Compound	Symmetry	Case	Theory	Result	measured
tetragonal F₂HIn	#123	-	PBE	cell parameter a 4.270 Å; c lattice constant 3.704 Å; theoretical density 3.781 g/cm3; mean nearest-neighbor separation 1.994 Å	-
Pb2ZrTiO6	P4mm	+0.5% uniaxial strain along [110]	PBE	cell parameter a 5.678 Å; c lattice constant 4.412 Å; theoretical density 7.581 g/cm3; mean nearest-neighbor separation 2.045 Å; d_max from Zr to its first coordination shell 2.108 Å; mean strain normal to the load axis -0.350 %	-
BeSiN2	P-6m2	-	PBEsol	cell parameter a 2.917 Å; c lattice constant 5.126 Å; theoretical density 2.863 g/cm3; mean nearest-neighbor separation 1.684 Å	BeSiN2 (wurtzite, P63mc): density 3.24 g/cm³ (calculated from lattice parameters, X-ray)
trigonal Ag₂CdGeO₄	#164	-	PBE+D3(BJ)	cell parameter a 3.077 Å; c lattice constant 12.63 Å; theoretical density 7.452 g/cm3; mean nearest-neighbor separation 2.195 Å	-
rhombohedral lanthanum lead hafnium oxide La₂PbHfO₆	#148	at 4 GPa	PBE	cell parameter a 6.151 Å; c lattice constant 14.53 Å; theoretical density 7.951 g/cm3; mean nearest-neighbor separation 2.176 Å; minimum first-shell distance around Pb 2.513 Å; d_max from Pb to its first coordination shell 2.513 Å	-
monoclinic copper cadmium tin oxide Cu₂CdSnO₄	#12	biaxial ε∥ = +1.5%, (001) plane	r2SCAN	cell parameter a 11.97 Å; unit cell dimension b 3.307 Å; c lattice constant 5.860 Å; theoretical density 6.179 g/cm3; mean nearest-neighbor separation 1.932 Å; minimum first-shell distance around Sn 2.043 Å	-
orthorhombic tungsten ruthenium oxide WRuO₄	#65	biaxial ε∥ = +2.4%, (001) plane	PBE	cell parameter a 6.981 Å; unit cell dimension b 7.075 Å; c lattice constant 2.773 Å; theoretical density 8.462 g/cm3; mean nearest-neighbor separation 2.000 Å; minimum first-shell distance around Ru 2.060 Å	-
RhCo3	Pmm2	-	PBE	cell parameter a 2.599 Å; unit cell dimension b 4.120 Å; c lattice constant 4.429 Å; theoretical density 9.796 g/cm3; mean nearest-neighbor separation 2.516 Å; minimum first-shell distance around Co 2.496 Å	-
B2 YZn	Pm-3m	-	PBEsol	cell parameter a 3.520 Å; theoretical density 5.875 g/cm3; mean nearest-neighbor separation 3.048 Å; minimum first-shell distance around Zn 3.048 Å; d_max from Zn to its first coordination shell 3.048 Å	a = 3.577 Å
In2TeSe	-	sheet	PBE	cell parameter a 4.237 Å; mean nearest-neighbor separation 2.779 Å; vertical height h between the lowest and highest atoms 5.479 Å; minimum first-shell distance around Te 2.850 Å; d_max from Te to its first coordination shell 2.850 Å	-
TiNbO4	I-4m2	-	PBEsol	cell parameter a 3.903 Å; c lattice constant 9.558 Å; theoretical density 4.671 g/cm3; mean nearest-neighbor separation 1.988 Å; minimum first-shell distance around O 1.988 Å; d_max from O to its first coordination shell 2.012 Å	-
rhombohedral cadmium zinc sulfide CdZnS₂	#160	uniaxially strained by -2.4% along [0001]	r2SCAN	cell parameter a 3.998 Å; c lattice constant 19.24 Å; theoretical density 4.526 g/cm3; mean nearest-neighbor separation 2.376 Å; minimum first-shell distance around Zn 2.306 Å; d_max from Zn to its first coordination shell 2.397 Å	-
TiWS3Se	P3m1	+0.75% biaxial strain in the (0001) plane	PBE+D3(BJ)	cell parameter a 3.280 Å; c lattice constant 11.98 Å; theoretical density 6.054 g/cm3; mean nearest-neighbor separation 2.441 Å; minimum first-shell distance around Ti 2.418 Å; d_max from Ti to its first coordination shell 2.424 Å	-
Pt3NiGeSi3	Pm	-1% uniaxial strain along [100]	PBEsol	cell parameter a 5.435 Å; unit cell dimension b 3.582 Å; c lattice constant 5.920 Å; theoretical density 11.54 g/cm3; mean nearest-neighbor separation 2.376 Å; minimum first-shell distance around Ge 2.382 Å	-
Sn2Ge2SSe3	R-3m	+2.4% biaxial strain in the (0001) plane	PBEsol	cell parameter a 4.110 Å; c lattice constant 38.78 Å; theoretical density 5.721 g/cm3; mean nearest-neighbor separation 2.848 Å; minimum first-shell distance around Se 2.827 Å; d_max from Se to its first coordination shell 2.961 Å	-
orthorhombic aluminum niobium oxide AlNbO₄	#44	biaxial ε∥ = +2%, (001) plane	PBE	cell parameter a 3.897 Å; unit cell dimension b 6.151 Å; c lattice constant 8.580 Å; theoretical density 2.969 g/cm3; mean nearest-neighbor separation 1.843 Å; minimum first-shell distance around Al 1.794 Å	-
monoclinic Fe-Pt-Ni compound Fe₂PtNi	#10	biaxial ε∥ = -0.75%, (001) plane	PBE	cell parameter a 4.433 Å; unit cell dimension b 2.643 Å; c lattice constant 4.540 Å; theoretical density 12.01 g/cm3; mean nearest-neighbor separation 2.580 Å; minimum first-shell distance around Fe 2.580 Å	-
tetragonal HfO₂SSn	#123	-	r2SCAN	cell parameter a 4.068 Å; c lattice constant 5.164 Å; theoretical density 7.019 g/cm3; mean nearest-neighbor separation 2.312 Å; minimum first-shell distance around S 2.582 Å; d_max from S to its first coordination shell 2.877 Å	-
tetragonal GeI₆SrTl₂	#123	at 1.5 GPa	PBE	cell parameter a 6.037 Å; c lattice constant 12.06 Å; theoretical density 5.028 g/cm3; mean nearest-neighbor separation 3.160 Å; ⟨d⟩ from the Tl site to its 12 NNs 4.277 Å	-
trigonal Co-Pd compound CoPd	#156	uniaxially strained by -1.2% along [0001]	PBE	cell parameter a 2.700 Å; c lattice constant 12.65 Å; theoretical density 10.31 g/cm3; mean nearest-neighbor separation 2.545 Å; minimum first-shell distance around Co 2.415 Å; d_max from Co to its first coordination shell 2.700 Å	-
tetragonal titanium tungsten telluride TiWTe₈	#89	biaxial ε∥ = +2.4%, (001) plane	PBEsol	cell parameter a 6.581 Å; c lattice constant 6.707 Å; theoretical density 7.159 g/cm3; mean nearest-neighbor separation 2.824 Å; minimum first-shell distance around W 2.820 Å; d_max from W to its first coordination shell 2.820 Å	-
spinel Sn3N4	Fd-3m	at 3 GPa	r2SCAN	cell parameter a 9.000 Å; theoretical density 7.511 g/cm3; mean nearest-neighbor separation 2.111 Å; minimum first-shell distance around N 2.086 Å; d_max from N to its first coordination shell 2.174 Å; volume strain εV -1.531 %	Sn3N4 (γ, spinel, Fd-3m) at ambient pressure: a = 9.037 Å, density 7.42 g/cm³
rhombohedral lithium magnesium manganese oxide LiMg₂Mn₃O₈	#160	-	PBEsol	cell parameter a 5.728 Å; c lattice constant 14.51 Å; theoretical density 4.210 g/cm3; mean nearest-neighbor separation 1.920 Å; minimum first-shell distance around Mn 1.890 Å; d_max from Mn to its first coordination shell 1.966 Å	-
demicheleite-(Br) (BiBrS)	-	-	r²SCAN+D3(BJ)	cell parameter a 8.236 Å; unit cell dimension b 4.059 Å; c lattice constant 9.856 Å; theoretical density 6.469 g/cm3; mean nearest-neighbor separation 2.748 Å; minimum first-shell distance around S 2.606 Å	a = 8.02, b = 4.01, c = 9.7 Å (diffraction, on the paper's own axes), density 6.83 g/cm³ (298 K, X-ray)